Simulation summary

DFT-PBEsol run on tetragonal Rb₂NaInF₆ in I4/m finished: a = 6.136 Å, c = 8.700 Å, density ρ = 4.287 g/cm³, mean nearest-neighbour distance = 2.279 Å, shortest In–neighbor distance in the first coordination shell = 2.080 Å, distance from indium to the furthest atom in its first coordination sphere = 2.081 Å
DFT-PBEsol run on Y3PdHg2 in P-3m1 finished: DOS within ~0.2 eV of E_F = 0.592 states/eV per atom, G_Hill = 31.21 GPa, isotropic Young's modulus in the Voigt–Reuss–Hill (VRH) scheme = 83.13 GPa, c11 = 126.9 GPa, c12 = 64.56 GPa, c13 = 55.22 GPa
DFT (r2SCAN) run on Rb2SrSnS4 in I-42m, on the lattice of K2SrSnS4 finished: lowest q = 0 optical phonon frequency ν_opt (minus sign if imaginary) = 71.49 1/cm, ⟨ε_∞⟩ = 4.297, orientationally averaged refractive index in the long-wavelength limit = 2.073, birefringence (n_e − n_o) = 0.076
hybrid DFT (HSE06) run on trigonal La₂LuO₃ in P-3m1 (remark: doubtful: it includes the strain energy of another functional's geometry) finished: heat of formation = -2.86 eV/atom
PET-OMat-S (machine-learned potential) run on orthorhombic AgCuSn in Imm2 finished: heat of formation = 0.08 eV/atom
DFT-PBEsol run on rhombohedral Li₂Hg₂PSb in R3m (remark: without LO-TO splitting) finished: top zone-centre optical mode = 301 1/cm
RPA@r2SCAN run on tetragonal SrSnP in P4/nmm (remark: doubtful: it includes the strain energy of another functional's geometry) finished: heat of formation = -0.84 eV/atom
DFT (LDA) run on rhombohedral Pb₂MgSn₂S₅ in R-3m finished: DOS within ~0.2 eV of E_F = 0.025 states/eV per atom
DFT-PBEsol run on tetragonal SrCaIr₂Si₂ in P4mm finished: B_0 = 54 GPa
B1WC run on wurtzite CdTe, +4.5% [11-20]/[1-100] shear strain (remark: without LO-TO splitting) finished: top zone-centre optical mode = 150 1/cm; vs experiment: unstrained CdTe (F-43m): highest zone-centre phonon = 141 cm⁻¹ (Raman scattering)
r2SCAN-L run on tetragonal PtPd₂Al in P4/mmm finished: heat of formation = -0.60 eV/atom
hybrid DFT (HSE06) run on hexagonal AgF in P6₃/mmc, (0001) biaxial strain, ε = +1.2% (remark: doubtful: it relaxed to a cell whose proportions differ from the given one's by over 8%) finished: V/N = 15.4 Å³/atom; vs experiment: unstrained AgF (Fm-3m): volume = 14.89 Å³/atom (diffraction)